Computed values

## Br1 Cl1 Ni1, two-dimensional crystal, bilayer, one layer rotated by 180°, Cl directly above Br
DFT-LDA results
net moment: 0.67 μB per atom

## CoRhNi2Cu2 in P3m1, 2 + 2 superlattice
DFT (PBEsol) results
net moment: 0.52 μB per atom

## trigonal Cu1 Ni1 in P-3m1
DFT-LDA results
net moment: 0.24 μB per atom

## orthorhombic Al2 As2 Ga1 Sb2 Ti1 in Pmm2, 4/4 SL
r2SCAN meta-GGA results
net moment: 0.12 μB per atom

## tetragonal Fe1 Ni1 Sn2 Ti2 in P-4m2, 1/1 SL
DFT (PBE) results
net moment: 0.27 μB per atom

## hexagonal Ni1 Pd1 in P-6m2, 1/1 SL
r2SCAN meta-GGA results
remark: doubtful
net moment: 0.56 μB per atom

## tetragonal Al2 Mn1 Ni1 in P4/mmm
DFT-LDA results
net moment: 0.57 μB per atom
measured: Ni0.5Mn0.5Al (alloy, Pm-3m): saturation moment per atom 0.385 μB (4 K, vibrating sample magnetometry)

## monoclinic Co2 Ni4 Pd1 Pt1 in P2/m, 1/1 SL
DFT (PBE) results
net moment: 0.87 μB per atom